Computed values

Q: What does DFT-r2SCAN give for Al1 B1 N2 (P3m1)?
A: The cell parameter a is 2.841 Å, the unit-cell edge length c is 18.68 Å, the D_calc is 3.348 g/cm^3 and the ⟨d_NN⟩ is 1.664 Å.

Q: What does DFT-PBE give for ordered Sn0.375Si0.625 (C2/c) (uniaxial strain ∥ [100]: -2.4%)?
A: The cell parameter a is 8.162 Å, the b-axis length is 11.88 Å, the unit-cell edge length c is 9.309 Å, the D_calc is 4.062 g/cm^3, the ⟨d_NN⟩ is 2.446 Å and the shortest Si–neighbor distance in the first coordination shell is 2.347 Å.

Task: estimate the DFT-PBE result for GeSi5C5Sn (R3) (+2% biaxial strain in the (0001) plane).
Answer: cell parameter a 5.843 Å, unit-cell edge length c 16.25 Å, D_calc 4.062 g/cm^3, ⟨d_NN⟩ 1.983 Å, shortest Sn–neighbor distance in the first coordination shell 2.227 Å and maximum first-shell Sn–neighbour separation r_max 2.304 Å

Task: estimate the DFT-PBE result for ordered AuGa0.5Al0.5S2 (I-4) (6 GPa).
Answer: cell parameter a 5.550 Å, unit-cell edge length c 10.41 Å, D_calc 6.409 g/cm^3, ⟨d_NN⟩ 2.299 Å, shortest S–neighbor distance in the first coordination shell 2.240 Å and maximum first-shell S–neighbour separation r_max 2.463 Å

Task: estimate the DFT-PBE result for a two-dimensional (2D) nanosheet of S1 Se1 Ti1.
Answer: cell parameter a 3.477 Å, ⟨d_NN⟩ 2.469 Å, out-of-plane distance between the outermost atoms 2.961 Å, shortest S–neighbor distance in the first coordination shell 2.411 Å and maximum first-shell S–neighbour separation r_max 2.411 Å

Task: estimate the DFT-PBE result for C4 Ge2 Hf1 Si5 (Pmm2) (-0.8% isotropic strain within the (100) plane).
Answer: cell parameter a 3.398 Å, b-axis length 3.366 Å, unit-cell edge length c 14.99 Å, D_calc 4.962 g/cm^3, ⟨d_NN⟩ 2.044 Å and shortest Ge–neighbor distance in the first coordination shell 2.293 Å

Task: estimate the DFT-PBEsol result for HfZrO4 (I41/a) (+4.5% biaxial strain in the (001) plane).
Answer: cell parameter a 5.275 Å, D_calc 7.841 g/cm^3 and ⟨d_NN⟩ 2.084 Å

Q: What does PBE+U give for F6 Fe1 Li2 Ni1 (P-1)?
A: The cell parameter a is 5.191 Å, the b-axis length is 5.221 Å and the unit-cell edge length c is 5.568 Å.

Q: What does DFT-PBEsol give for Cd1 Mn1 Se1 Te1 (R3m) (spin-paired calculation)?
A: The cell parameter a is 3.969 Å, the D_calc is 6.479 g/cm^3 and the ⟨d_NN⟩ is 2.423 Å.

Task: estimate the DFT-PBE result for ordered PtGe0.25Si0.75 (Pm).
Answer: cell parameter a 5.709 Å, b-axis length 3.648 Å, unit-cell edge length c 6.052 Å, D_calc 12.35 g/cm^3, ⟨d_NN⟩ 2.446 Å and ∠(a, c) of the conventional cell 90.16 degrees

Experimentally, Ni1 P4 Si3 (I-42m) has a = 5.155, c = 10.345 Å (tetragonal famatinite type, 300 K, powder XRD).
Q: What does DFT-PBE give for Ni1 P4 Si3 (I-42m)?
A: The cell parameter a is 5.206 Å, the unit-cell edge length c is 10.44 Å, the D_calc is 3.133 g/cm^3, the ⟨d_NN⟩ is 2.212 Å, the shortest Ni–neighbor distance in the first coordination shell is 2.168 Å and the maximum first-shell Ni–neighbour separation r_max is 2.168 Å.

Task: estimate the DFT-PBE result for O4 Si1 Ti1 (R-3m) (2 GPa).
Answer: cell parameter a 5.423 Å, unit-cell edge length c 28.58 Å, D_calc 1.916 g/cm^3, ⟨d_NN⟩ 1.689 Å, shortest Ti–neighbor distance in the first coordination shell 1.771 Å and maximum first-shell Ti–neighbour separation r_max 1.821 Å

Task: estimate the DFT-PBE result for Ga8 Ni1 Y2 (P4/mmm).
Answer: cell parameter a 4.270 Å and unit-cell edge length c 11.09 Å

Task: estimate the DFT-PBE result for N2 O1 Zr2 (P1) (uniaxial strain ∥ [001]: -1.5%).
Answer: cell parameter a 5.502 Å, b-axis length 5.552 Å, unit-cell edge length c 10.11 Å, D_calc 5.828 g/cm^3, ⟨d_NN⟩ 2.090 Å and shortest Zr–neighbor distance in the first coordination shell 2.047 Å

Task: estimate the DFT-PBE result for Cd7 S5 Se2 (R3m).
Answer: cell parameter a 4.250 Å, unit-cell edge length c 72.94 Å, D_calc 4.826 g/cm^3, ⟨d_NN⟩ 2.589 Å, shortest Cd–neighbor distance in the first coordination shell 2.566 Å and maximum first-shell Cd–neighbour separation r_max 2.683 Å

Q: What does DFT-PBEsol give for a sheet of AlVSe4?
A: The cell parameter a is 3.335 Å, the b-axis length is 6.112 Å, the ⟨d_NN⟩ is 2.476 Å, the out-of-plane distance between the outermost atoms is 3.054 Å, the shortest V–neighbor distance in the first coordination shell is 2.470 Å and the maximum first-shell V–neighbour separation r_max is 2.471 Å.

Q: What does DFT-PBE give for C1 Ge1 Si1 Sn1 (Cm) (+3% isotropic strain within the (001) plane)?
A: The cell parameter a is 13.92 Å, the b-axis length is 3.917 Å, the unit-cell edge length c is 6.476 Å, the D_calc is 4.922 g/cm^3, the ⟨d_NN⟩ is 2.146 Å and the shortest Si–neighbor distance in the first coordination shell is 1.917 Å.

Task: estimate the DFT-PBEsol result for FeCo2NiB4 (Pm).
Answer: cell parameter a 3.900 Å, b-axis length 3.052 Å, unit-cell edge length c 5.107 Å, D_calc 7.529 g/cm^3, ⟨d_NN⟩ 1.953 Å and ∠(a, c) of the conventional cell 90.71 degrees

Task: estimate the PBE+U result for Er1 Gd2 Zn9 (R-3m).
Answer: cell parameter a 5.454 Å and unit-cell edge length c 25.88 Å

Task: estimate the DFT-PBE result for ordered Hf0.25Ti0.25Zr0.5S2 (C222).
Answer: cell parameter a 7.091 Å, b-axis length 11.11 Å, unit-cell edge length c 7.094 Å, D_calc 3.954 g/cm^3 and ⟨d_NN⟩ 2.477 Å

Task: estimate the DFT-r2SCAN result for C4 Ta1 Ti4 W3 (Cm).
Answer: cell parameter a 10.58 Å, b-axis length 5.900 Å, unit-cell edge length c 5.958 Å, D_calc 10.50 g/cm^3, ⟨d_NN⟩ 2.101 Å and ∠(a, c) of the conventional cell 124.2 degrees

Measurements on Ag2ZnCrF7 (Imma) find a = 7.316, b = 10.362, c = 7.688 Å (powder, on the paper's own axes).
Q: What does PBE+U give for Ag2ZnCrF7 (Imma)?
A: The cell parameter a is 7.436 Å, the b-axis length is 10.59 Å and the unit-cell edge length c is 7.868 Å.

Q: What does DFT-PBE give for Rh1 Si3 Tb1 (I4mm)?
A: The cell parameter a is 4.176 Å, the unit-cell edge length c is 9.824 Å, the D_calc is 6.708 g/cm^3, the ⟨d_NN⟩ is 2.492 Å, the shortest Si–neighbor distance in the first coordination shell is 2.339 Å and the maximum first-shell Si–neighbour separation r_max is 2.556 Å.

Task: estimate the DFT-PBEsol result for Cd1 Mg1 O3 Zn1 (Cm).
Answer: cell parameter a 11.10 Å, b-axis length 3.322 Å, unit-cell edge length c 4.722 Å, D_calc 5.264 g/cm^3, ⟨d_NN⟩ 2.006 Å and ∠(a, c) of the conventional cell 115.1 degrees